DFT results

Ba3SrTi2Tc2O12 [Pn-3m]; DFT (r2SCAN); gain of the lowest order found, collinear or not, over the try's own: 11.7 meV per magnetic atom; gain of a non-collinear order with the crystal held: 5.0 meV per magnetic atom; angle between the nearest spins that lie on no one line: 122 °; gain of a non-collinear order over the lowest collinear one: 4.9 meV per magnetic atom; gain of a non-coplanar order over the lowest flat or collinear one: 3.1 meV per magnetic atom; lead of the lowest order, collinear or not, over parallel spins: 122 meV per magnetic atom
MnFeF5 [P-1]; r2SCAN+U; volume: 13.1 Å³ per atom
V4PoTe3 [Pmm2]; r2SCAN+rVV10; volume: 23.3 Å³ per atom
Fe3VO7 [R3m]; r2SCAN+U; density: 4.03 g/cm³
Zn3WO5 [P-62m]; DFT (r2SCAN); formation energy: -1.51 eV per atom
chalcopyrite CdGeAs2; r2SCAN+rVV10; density: 5.58 g/cm³; energy above competing phases: -15 meV/atom; cohesive energy: 3.01 eV/atom [lab value: density = 5.6 g/cm³ (chalcopyrite, pycnometric)]
MnCo2CuAl4 [Cmmm]; DFT (r2SCAN); gain of a spin spiral over the lowest collinear order: 0.0 meV per magnetic atom; twist of the spin spiral: 0 ° per nm; angle from collinear of the spiral's nearest spins that turn: 0.00 °; share of a twist's cost that competing couplings take away: 15 %
YReNSeF2 [P-1]; r2SCAN+rVV10; formation energy: -2.32 eV per atom
NbCrPt5 [I4/mmm]; DFT (r2SCAN); calculated band gap: 0.00 eV
Bi2O3 [P3]; DFT (r2SCAN); volume: 20.5 Å³ per atom [lab value: Bi2O3 (P-421c): volume = 16.91 Å³/atom (diffraction)]
MnFeZr2O5N [P31m]; r2SCAN+U; gain of the lowest order found, collinear or not, over the try's own: 14.2 meV per magnetic atom; gain of a non-collinear order with the crystal held: 17.4 meV per magnetic atom; angle between the nearest spins that lie on no one line: 120 °; gain of a non-collinear order over the lowest collinear one: 13.8 meV per magnetic atom; gain of a non-coplanar order over the lowest flat or collinear one: 0.0 meV per magnetic atom; lead of the lowest order, collinear or not, over parallel spins: 201 meV per magnetic atom
ErFeZn2 [P-3m1]; DFT (r2SCAN); formation energy: -0.29 eV per atom
SbO(BF4) [P21]; r2SCAN+rVV10; formation energy: -2.56 eV per atom
Ti4Co6Rh2In3Ga [R-3m]; DFT (r2SCAN); shear modulus: 84 GPa; Young's modulus: 216 GPa
TiGaSn [Fddd]; DFT (r2SCAN); volume: 20.7 Å³ per atom
FeSiAsTe [P1]; DFT (r2SCAN); volume: 23.9 Å³ per atom
Li2FeO3 [C2/m]; r2SCAN+U; bulk modulus: 106 GPa
MgMnO2 [I41/amd]; r2SCAN+U; density: 4.54 g/cm³
Th3SeS2 [P-3m1]; DFT (LDA); formation energy: -1.89 eV per atom
GaPO4 [I41]; DFT (r2SCAN); formation energy: -2.08 eV per atom [lab value: GaPO4 (trigonal, P3121): formation enthalpy = -1413 kJ/mol]
SrMnGe [P4/nmm]; DFT (r2SCAN); shear modulus: 31 GPa; Young's modulus: 71 GPa
Tl2WO6 [P321], (10-10) surface; DFT (r2SCAN); surface energy: 0.84 J/m²
ScIrTe [F-43m], (1 1 0) facet; DFT (r2SCAN); surface energy: 1.08 J/m²
ZnGe2P2 [C2]; r2SCAN+rVV10; calculated band gap: 1.07 eV